Calculated properties

[MACE-MPA-0 (machine-learned potential)] orthorhombic RhSn2 in Cmce: cell volume per atom = 20.7 Å³ per atom; vs measured: RhSn2 (I4/mcm): volume 19.25 Å³/atom (diffraction)
[r²SCAN] orthorhombic Ag3Au3Sn2 in Pmn21, superlattice, 2/2 stacking: density = 12.50 g/cm3, nearest-neighbor distance averaged over all atoms = 2.886 angstrom, lattice constant a = 9.367 angstrom, lattice parameter b = 6.462 angstrom, c-axis length = 5.057 angstrom, avg. distance from Ag to its 12 NNs = 3.006 angstrom
[DFT-LDA] AuPO2 in Pm (remark: doubtful: it relaxed to a cell whose proportions differ from the given one's by over 8%): ΔEf = -1.32 eV atom⁻¹
[HSE] Zn2In2As2SeS in Pm, 2 + 2 superlattice: calculated band-gap energy = 0.94 eV
[HSE] alpha-TiAu (remark: doubtful: it includes the strain energy of another functional's geometry): ΔEf = -0.43 eV atom⁻¹
[HISS] hexagonal ordered Ta0.5Nb0.5S2 in P-6m2, superlattice, 3/3 stacking: electronic DOS in a window of about ±0.4 eV centered on the Fermi energy = 0.564 states/eV per atom
[r²SCAN] TiRh3 in Pm-3m: cell volume per atom = 14.0 Å³ per atom; vs measured: volume 13.96 Å³/atom (diffraction)
[r²SCAN] tetragonal Ti4NiPt in P4/nmm, superlattice, 2/2 stacking: density = 8.110 g/cm3, nearest-neighbor distance averaged over all atoms = 2.670 angstrom, lattice constant a = 3.072 angstrom, c-axis length = 19.32 angstrom, avg. distance from Ni to its 8 NNs = 2.628 angstrom, avg. distance from Pt to its 8 NNs = 2.715 angstrom
[r²SCAN] inverse Heusler Mn2CoGe in F-43m (remark: doubtful: the average over energy may be far from the value at the Fermi level itself, and can even change the other way): spin polarization near the Fermi level = -35.98 %
[rMS-RPBEl] rhombohedral ZrMnZn3Cu in R3m: electronic DOS in a window of about ±0.4 eV centered on the Fermi energy = 0.563 states/eV per atom, spin polarization near the Fermi level = -85.48 %, maximum local spin moment = 3.202 μB
[r2SCAN+rVV10] trigonal TiMoS2Te2 in P3m1: ΔEf = -0.85 eV atom⁻¹
[GGA-PBEsol] Au3InBiSb in Cmmm, 1 + 1 superlattice: ΔEf = -0.05 eV atom⁻¹
[GGA-PBEsol] hexagonal YRu3Ni2 in P6/mmm: ΔEf = -0.08 eV atom⁻¹
[GGA-PBEsol] orthorhombic La2Y2GePTe2 in Cmmm, superlattice, 1/1 stacking: electronic DOS in a window of about ±0.4 eV centered on the Fermi energy = 0.336 states/eV per atom
[r²SCAN] tetragonal RhCu3 in I4/mmm (remark: doubtful: it includes the strain energy of another functional's geometry): ΔEf = 0.04 eV atom⁻¹
[GGA-PBEsol] orthorhombic TaNi in Pmma: cell volume per atom = 13.9 Å³ per atom